Simulation summary

1. Al2Ni2CoTi [Amm2, #38], +0.8% axial strain in the [010] direction: DFT (r2SCAN) longest distance from Ti to its first shell of neighbours 3.087 Å, mean transverse strain -0.263 %
2. Mo2N [I41/amd], +3% biaxial strain in the (001) plane, other dimensions held: DFT (PBEsol) density of states within about 0.2 eV of the Fermi level 0.726 states/eV per atom, energy relative to the unstrained cell 46.63 meV/atom, mean in-plane stress, positive in tension 19.66 GPa
3. BiTiSc2O6 [R3, #146]: DFT (PBEsol) largest spin moment on one atom 0.681 μB
4. TaBiTe4 [Pmn21, #31], (001) in-plane biaxial strain of +0.8%: PBE+D3(BJ) computed band gap 0.00 eV
5. beta-Si3N4: revPBE+D3(BJ) (remark: doubtful: it includes the strain energy of another functional's geometry) energy relative to the P31c structure -5.78 meV/atom
6. 8H-SiC, (0001) in-plane biaxial strain of +2%: BLYP volume 11.2 Å³/atom; vs lab value: unstrained SiC (8-layer polytype, P63mc): volume 10.34 Å³/atom (diffraction)
7. BiCs2SbO4 [C2, #5], C2-type order, 33% pairs of dissimilar atoms: MACE-MPA-0+D3(BJ) (machine-learned potential) volume 23.7 Å³/atom
8. Zr2ScKO6 [Pmm2, #25]: optB86b-vdW mean electron effective mass 2.77 m_e
9. PbGe2SiO8 [Pmmm, #47]: DFT (r2SCAN) lowest optical phonon at the zone centre (negative if imaginary) 34.08 cm⁻¹
10. ordered Sn0.25Si0.25Ge0.5O2 [Imm2, #44]: HSE06@PBE computed band gap 3.62 eV
11. Nb2Si3C5 [R3m, #160]: DFT (PBEsol) density of states within about 0.2 eV of the Fermi level 0.245 states/eV per atom
12. L10 PtCo [P4/mmm, #123], FM state: DFT (PBE) density of states within about 0.4 eV of the Fermi level 1.194 states/eV per atom, spin polarisation near the Fermi level -60.51 %, largest spin moment on one atom 1.905 μB, Drude plasma energy (mean over directions) 6.826 eV, Drude plasma energy (in the basal plane) 7.051 eV, Drude plasma energy (along c) 6.352 eV; vs lab value: PtCo (P4/mmm): ordered moment 1.7 μB (for Co, on a powder)